First-principles data

crystal; symmetry; case; method; remark; highest phonon wavenumber at q = 0 (without LO–TO splitting) [1/cm]; experiment
cubic magnesium oxide; Fm-3m, no. 225; biaxially strained by -1% in the (110) plane; PBEsol; without LO-TO splitting; 424; unstrained MgO (rocksalt, Fm-3m): highest zone-centre phonon 401 cm⁻¹ (powder, IR absorption)
purple gold (AuAl2); -; -; PET-OMAD-S (machine-learned potential); without LO-TO splitting; 260; -
full-Heusler LiPd2Ge; -; -3% axial strain along [001] at fixed cross-section; PBEsol; without LO-TO splitting; 425; -
tetragonal GeSiC2; P-4m2, no. 115; -; PBEsol; without LO-TO splitting; 778; -
rock-salt rubidium iodide; -; -; PBEsol; without LO-TO splitting; 74; RbI (Fm-3m): highest zone-centre phonon 76 cm⁻¹ (film, far-infrared transmission)
cubic potassium fluoride; Fm-3m, no. 225; -; PBE; without LO-TO splitting; 167; highest zone-centre phonon 185.8 cm⁻¹
tetragonal ScAlN2; P-4m2, no. 115; -; PBEsol; without LO-TO splitting; 656; -
trigonal AuCuSn2; P-3m1, no. 164; -; PBEsol; without LO-TO splitting; 212; -
rock-salt strontium oxide; -; -; PBEsol; without LO-TO splitting; 206; highest zone-centre phonon 227 cm⁻¹ (infrared dielectric response)
B3N2P; I-4m2; -; AM05; without LO-TO splitting; 1038; -
CuNiAl3; P3m1; -; PET-OMat-S (machine-learned potential); without LO-TO splitting; 372; -
hexagonal titanium; P6/mmm, no. 191; biaxially strained by -1% in the (0001) plane; PET-OMat-S (machine-learned potential); without LO-TO splitting; 212; -
ScCu; Pm-3m; on the lattice of YCu; LDA; without LO-TO splitting; 123; -
rhombohedral KScO2; R-3m, no. 166; -; PBEsol; without LO-TO splitting; 520; -
cubic barium chloride; Fm-3m, no. 225; -; PBEsol; without LO-TO splitting; 163; -
Ti2CuAg; P4/mmm; -; PBEsol; without LO-TO splitting; 233; -